{"formula": "B2 ZrRu", "xc": "rev-vdW-DF2", "net magnetization [μ_B/atom]": 0.00}
{"formula": "braunite (Mn₇SiO₁₂)", "xc": "RPBE", "bulk modulus B [GPa]": 150}
{"formula": "AlTi₄N₃", "sg": "P6₃/mmc", "xc": "DFT-PBE", "elastic tensor component C33 [GPa]": 363, "elastic tensor component C44 [GPa]": 157, "elastic tensor component C66 [GPa]": 152}
{"formula": "RbCuZrSe₃", "sg": "Cmcm", "xc": "PBE0", "average volume per atom [Å3/atom]": 25.7}
{"formula": "pyrite-type ZnS₂", "xc": "optB88-vdW", "E_f [eV/atom]": -0.47}
{"formula": "cubic Laves phase HfV₂", "xc": "optB86b-vdW", "net magnetization [μ_B/atom]": 0.00}
{"formula": "GaP", "expt.": "bulk modulus 87.4 GPa (zincblende, EXAFS)", "xc": "RPBE", "bulk modulus B [GPa]": 71}
{"formula": "rock-salt YbTe", "xc": "r2SCAN+rVV10", "binding energy per atom relative to free atoms [eV/atom]": 4.21}
{"formula": "zinc-blende CuCl", "expt.": "formation enthalpy -32.5 kcal/mol (298 K)", "xc": "HSE06+D3", "E_f [eV/atom]": -0.60}
{"formula": "orthorhombic ZnSb", "case": "r²SCAN-relaxed geometry", "xc": "CAM-B3LYP", "calculated E_g^dir [eV]": 3.04}
{"formula": "Cs₂AgBiCl₆ double perovskite", "xc": "rVV10", "bulk modulus B [GPa]": 30}
{"formula": "GaCl₃", "sg": "C2/m", "xc": "SCAN", "calculated E_g^dir [eV]": 4.73}
{"formula": "hcp Tc", "sg": "P63/mmc", "expt.": "a = 2.74, c = 4.4 Å (cph)", "xc": "BEEF-vdW", "a-axis lattice constant [angstrom]": 2.758, "unit cell dimension c [angstrom]": 4.414}
{"formula": "1:2 ordered perovskite Ba₃MgTa₂O₉", "expt.": "static permittivity 25 (ceramic, at 10 GHz)", "xc": "HSE06+D3", "static relative permittivity": 24.9}
{"formula": "Cr3C2", "sg": "Pnma", "expt.": "a = 5.533, b = 2.829, c = 11.472 Å (diffraction, on the paper's own axes)", "xc": "PBE0", "a-axis lattice constant [angstrom]": 5.641, "cell length b [angstrom]": 2.779, "unit cell dimension c [angstrom]": 11.714}
{"formula": "kagome-staircase Ni₃V₂O₈", "xc": "vdW-DF2", "elastic tensor component C33 [GPa]": 197, "elastic tensor component C44 [GPa]": 56.8, "elastic tensor component C66 [GPa]": 54.3}
{"formula": "β-brass (CuZn)", "expt.": "Debye temperature 249 K (β' (CsCl type), Debye model fit to recoilless fraction, Mössbauer recoilless fraction)", "xc": "revPBE+D3", "longitudinal wave velocity v_l [km s⁻¹]": 4.78, "transverse sound velocity v_t [km s⁻¹]": 2.22, "Debye characteristic temperature [K]": 284}
{"formula": "Mn₃Sn", "sg": "P6₃/mmc", "expt.": "a = 5.665, c = 4.533 Å (Ni3Sn (D0_19) type, Mn-saturated at 490-640 C, X-ray diffraction)", "xc": "RPBE", "a-axis lattice constant [angstrom]": 5.621, "unit cell dimension c [angstrom]": 4.530}
{"formula": "Pr3Ga3Ge2O10S3", "sg": "P-62c", "xc": "r2SCAN+D4", "remark": "4f levels left out", "calculated E_g [eV]": 3.76}
{"formula": "NaB15", "sg": "Imma", "xc": "PBE0", "calculated E_g [eV]": 1.21}
{"formula": "alpha-Ta₅Si₃", "expt.": "volume 15.44 Å³/atom (diffraction)", "xc": "HSEsol", "average volume per atom [Å3/atom]": 15.5}
{"formula": "chalcopyrite AgGaSe₂", "expt.": "volume 24.26 Å³/atom (diffraction)", "xc": "DFT-PBE", "average volume per atom [Å3/atom]": 25.7}
{"formula": "monoclinic NiP₂", "expt.": "optical gap 0.73 eV (298 K)", "xc": "r2SCAN+rVV10", "calculated E_g [eV]": 0.44}
{"formula": "Na₂Ga₂GeS₆", "sg": "Fdd2", "expt.": "volume 23.31 Å³/atom (293 K, diffraction)", "xc": "LAK", "average volume per atom [Å3/atom]": 24.1}
{"formula": "monoclinic Cu₂SnS₃", "xc": "vdW-DF2", "remark": "without LO-TO splitting", "highest-frequency Γ mode without LO–TO splitting [cm-1]": 291}
{"formula": "LaAu", "sg": "Pnma", "xc": "BLYP", "average volume per atom [Å3/atom]": 29.7}
{"formula": "spinel CoCr2O4", "sg": "Fd-3m", "xc": "revPBE", "static relative permittivity": 18.0}
{"formula": "Ho-211 (BaHo₂CuO₅)", "expt.": "volume 13.67 Å³/atom (diffraction)", "xc": "DFT (r2SCAN)", "average volume per atom [Å3/atom]": 13.5}
{"formula": "SnP2S6", "sg": "R3", "case": "on the r2SCAN+rVV10 structure", "expt.": "band gap 2.3 eV (layered rhombohedral R3, single crystal, UV-Vis-NIR transmission)", "xc": "CAM-B3LYP", "calculated E_g [eV]": 4.79}
{"formula": "LuSi", "sg": "Cmcm", "xc": "DFT (r2SCAN)", "E_f [eV/atom]": -0.84}
{"formula": "La3S4", "sg": "I-43d", "xc": "DFT-PBE", "net magnetization [μ_B/atom]": 0.00}
{"formula": "elpasolite Cs₂AgInCl₆", "expt.": "volume 28.68 Å³/atom (213 K, diffraction)", "xc": "revPBE+D3", "average volume per atom [Å3/atom]": 29.6}